{"compound": "Zn2SnGeN4", "space_group": "Pc", "system": "under uniaxial strain of -0.75% in the [001] direction", "method": "GGA-PBE", "volume [Å³/atom]": 12.8}
{"compound": "FeCoNi", "space_group": "I4mm", "system": "biaxial ε_∥ = +2%, (100) plane", "method": "SevenNet-0 (machine-learned potential)", "volume [Å³/atom]": 11.2}
{"compound": "GeSi9", "space_group": "I-4m2", "method": "PW91", "volume [Å³/atom]": 21.0}
{"compound": "Zn2SnSiO6", "space_group": "R3", "system": "+2% biaxial strain in the (11-20) plane", "method": "rigid-ion Morse (force field)", "volume [Å³/atom]": 10.1}
{"compound": "δ′-LiAl3", "space_group": "Pm-3m", "method": "LDA", "volume [Å³/atom]": 15.6}
{"compound": "Ag2Te", "space_group": "F-43m", "system": "at 0.5 gigapascals", "observed": "Ag2Te (P21/c) at ambient pressure: volume 22.58 Å³/atom (295 K, diffraction)", "method": "PET-MAD-S 1.6 (machine-learned potential)", "volume [Å³/atom]": 23.9}
{"compound": "Fe2CoNi", "space_group": "P4/mmm", "method": "MACE-MPA-0 (machine-learned potential)", "remark": "doubtful: it relaxed to a cell whose proportions differ from the given one's by over 8%", "volume [Å³/atom]": 11.7}
{"compound": "PbTiS3", "space_group": "Pm-3m", "method": "PET-OMAD-S (machine-learned potential)", "volume [Å³/atom]": 20.8}